Ni2VPO7 (space group Cm), neutral O vacancy (site 3 of 5), 33-atom cell | DFT-HSE06 | calculated largest Eg near the Fermi energy 2.332 eV | calculated energy of the lowest unoccupied state relative to the highest occupied state 2.332 eV | total magnetization of the cell 12 μB | largest single-site spin moment (m_max) 1.767 μB
CdPb4S5 (space group I4, no. 79), Cd-site Ga (Ga(Cd)), site fraction 1/4 | r2SCAN+SOC | calculated largest Eg near the Fermi energy 0.959 eV | calculated energy of the lowest unoccupied state relative to the highest occupied state 0.000 eV
Ge4SSe3 (space group Pc), Sb substituting for Se (site 2 of 3), 1 in 12 | r2SCAN+rVV10 | calculated largest Eg near the Fermi energy 0.804 eV | calculated energy of the lowest unoccupied state relative to the highest occupied state 0.000 eV [observed: GeS0.25Se0.75 (alloy, Pnma): band gap 1.27 eV (nanostructure, diffuse reflectance)]
rhombohedral GaLaO3 (space group R-3c, no. 167), O-site P (P(O)), 16.7% P doping | DD-RSH-CAM (remark: doubtful) | calculated largest Eg near the Fermi energy 1.020 eV | calculated energy of the lowest unoccupied state relative to the highest occupied state 1.020 eV [observed: undoped GaLaO3 (Pnma): band gap 4.4 eV]
Zn8SSeTe6 (space group Pmm2), neutral Te interstitial, 32-atom cell | MN12-SX | calculated largest Eg near the Fermi energy 2.119 eV | calculated energy of the lowest unoccupied state relative to the highest occupied state 2.119 eV
Sb2Se2Te (space group R-3m, no. 166), Sb-site Fe (Fe(Sb)), site fraction 1/14 | DD-r2SCANH | calculated largest Eg near the Fermi energy 0.514 eV | calculated energy of the lowest unoccupied state relative to the highest occupied state 0.514 eV | total magnetization of the cell 5 μB | largest single-site spin moment (m_max) 3.565 μB
TaKO3 (space group Pm-3m, no. 221) | DD-r2SCANH | calculated largest Eg near the Fermi energy 4.205 eV | calculated energy of the lowest unoccupied state relative to the highest occupied state 4.205 eV [observed: band gap 3.5 eV (perovskite, approximate)]
FeNaSe2O8 (space group C2/m, no. 12) | DFT-HSE06 | calculated largest Eg near the Fermi energy 3.292 eV | calculated energy of the lowest unoccupied state relative to the highest occupied state 3.292 eV | largest single-site spin moment (m_max) 4.198 μB
In4GaPSb4 (space group Cm), neutral Sb-on-In antisite (site 1 of 4), 30-atom cell | PBE0-1/3 | calculated largest Eg near the Fermi energy 1.914 eV | calculated energy of the lowest unoccupied state relative to the highest occupied state 1.914 eV
tetragonal TiPbO3, Pb-site Si (Si(Pb)), site fraction 1/8 | SG4 | calculated largest Eg near the Fermi energy 1.223 eV | calculated energy of the lowest unoccupied state relative to the highest occupied state 0.378 eV
Pt2Tl2O7 (space group Fd-3m, no. 227), Tl-site Ga (Ga(Tl)), site fraction 1/8 | DFT-HSE06 | calculated largest Eg near the Fermi energy 1.997 eV | calculated energy of the lowest unoccupied state relative to the highest occupied state 1.997 eV
AgC4N3 (space group Ima2, no. 46), N-site B (B(N)) (site 2 of 2), 16.7% B doping | r2SCAN+D3(BJ) | calculated largest Eg near the Fermi energy 1.978 eV | calculated energy of the lowest unoccupied state relative to the highest occupied state 1.320 eV
AlGa5P2As4 (space group Pmm2, no. 25) | optB88-vdW | calculated largest Eg near the Fermi energy 0.974 eV | calculated energy of the lowest unoccupied state relative to the highest occupied state 0.974 eV
ordered Hg0.6Zn0.4Te (space group C2, no. 5), Hg-site Cd (Cd(Hg)) (site 2 of 2), site fraction 1/9 | PBE0 | calculated largest Eg near the Fermi energy 1.406 eV | calculated energy of the lowest unoccupied state relative to the highest occupied state 1.406 eV
Hg3Cd3MgTe7 (space group Cm, no. 8) | PBE0 | calculated largest Eg near the Fermi energy 1.377 eV | calculated energy of the lowest unoccupied state relative to the highest occupied state 1.377 eV
tetragonal zircon BiVO4 (space group I41/amd), P substituting for V, 12.5% P | HISS | calculated largest Eg near the Fermi energy 4.615 eV | calculated energy of the lowest unoccupied state relative to the highest occupied state 4.615 eV
ordered Ga0.25Al0.75Sb (space group Pm, no. 6) | vdW-DF-cx | calculated largest Eg near the Fermi energy 0.605 eV | calculated energy of the lowest unoccupied state relative to the highest occupied state 0.605 eV
V2O5 (space group P21/c, no. 14) | HSE06+D3(BJ) | calculated largest Eg near the Fermi energy 3.708 eV | calculated energy of the lowest unoccupied state relative to the highest occupied state 3.708 eV [observed: V2O5 (Pmmn): band gap 2.35 eV]
stannite ZnCu2GeTe4 | vdW-DF3-opt2 | calculated largest Eg near the Fermi energy 0.273 eV | calculated energy of the lowest unoccupied state relative to the highest occupied state 0.000 eV
Al3BP3As (space group Pmm2, no. 25) | evGW@r2SCAN | calculated largest Eg near the Fermi energy 1.367 eV | calculated energy of the lowest unoccupied state relative to the highest occupied state 1.367 eV
ordered Hg0.5Zn0.5Se0.75Te0.25 (space group P-4m2, no. 115), neutral Zn-on-Se antisite (Zn(Se)) (next to 4 Zn), 32-atom supercell | DFT-HSE06 (remark: doubtful) | calculated largest Eg near the Fermi energy 0.532 eV | total magnetization of the cell 0.499 μB | largest single-site spin moment (m_max) 0.046 μB
Al3Ga3As5Sb (space group Pm, no. 6) | DFT-r2SCAN | calculated largest Eg near the Fermi energy 0.749 eV | calculated energy of the lowest unoccupied state relative to the highest occupied state 0.749 eV
ordered In0.75Ga0.25Se0.75S0.25, neutral S-on-In antisite (S(In)) (next to 1 Ga and 3 Se) in a sheet, 32-atom supercell | DFT-HSE06 | calculated largest Eg near the Fermi energy 1.091 eV | calculated energy of the lowest unoccupied state relative to the highest occupied state 1.091 eV | total magnetization of the cell 1 μB | largest single-site spin moment (m_max) 0.529 μB
HfCaLi2F8 (space group I-4, no. 82), neutral missing F atom (V(F)) (next to 1 Li), 24-atom supercell | vdW-DF | calculated largest Eg near the Fermi energy 5.367 eV | calculated energy of the lowest unoccupied state relative to the highest occupied state 0.927 eV